First-principles data

Formula	Symmetry	System	Functional	Result	expt.
intermetallic Nb$_{2}$IrCo$_{3}$	R$\bar{3}$m	with the lattice vectors of Zr$_{2}$IrCo$_{3}$	PBEsol+SOC	DOS within ~0.2 eV of E$_{F}$ 1.627 states/eV per atom; maximum local spin moment 0.643 μ_B; largest absolute orbital contribution to an atom's magnetic moment 0.043 μ_B	-
InGa4AlNSb5	Cm	-	DFT-r2SCAN	average nearest-neighbor distance at the 4-coordinate Sb site 2.670 Å	-
cadmium molybdenum nitride (Cd$_{3}$MoN$_{4}$)	Pmn2$_{1}$	-	r²SCAN+rVV10	calculated E$_{gap}$ 1.66 eV	-
L10 CuAu	-	+1% [100] uniaxial strain	DFT-r2SCAN	V/N 14.6 Å3/atom	unstrained CuAu (P4/mmm): volume 14.39 Å³/atom (diffraction)
indium gallium aluminum nitride (In$_{2}$GaAlN$_{4}$)	Pm	-	LAK	V/N 13.6 Å3/atom	-
In2AlN3	I-4m2	+1.5% biaxial strain in the (001) plane, other dimensions held	evGW0@PBEsol	calculated minimum direct band gap 1.080 eV	-
intermetallic BaSrCa$_{2}$Zn	P4/mmm	-	DFT-r2SCAN	out-of-plane (c-axis) ρλ product 21.17 10⁻¹⁶ Ω m²	-
Sc$_{4}$HgAs$_{4}$S	R3m	-	r²SCAN+D3(BJ)	calculated minimum direct band gap 1.800 eV	-
Cd3HgSb4As4	R3m	+3% biaxial strain in the (0001) plane	DFT-HSE06	DOS within ~0.4 eV of E$_{F}$ 0.337 states/eV per atom; average in-plane stress (tensile positive) 2.026 GPa	-
AgSeF$_{6}$	Fm$\bar{3}$m	-	DFT-PBEsol	bulk elastic modulus 52 GPa	-
hafnium palladium copper silicide (HfPdCuSi$_{2}$)	I$\bar{4}$m2	-	DFT-HSE06	calculated E$_{gap}$ 0.00 eV	-
palladium platinum sulfide (Pd$_{3}$PtS$_{4}$)	Fmmm	-	PET-OMAD-S (machine-learned potential)	V/N 18.3 Å3/atom	-
SrSeS	Cmcm	on the lattice of BaSeS	HSE06+D3	calculated E$_{gap}$ 1.95 eV	-
BaZrN2	I-42d	-	RS-DDH	calculated minimum direct band gap 3.299 eV	BaZrN2 (P4/nmm): smallest direct gap 1.99 eV (298 K, diffuse reflectance)
intermetallic YRhAgZn	F$\bar{4}$3m	-	r²SCAN+D3(BJ)	ΔE$_{f}$ -0.39 eV per atom	-
ω-tantalum	-	-	DFT-r2SCAN	lowest q = 0 optical phonon frequency ν$_{opt}$ (minus sign if imaginary) -100.0 cm^-1	-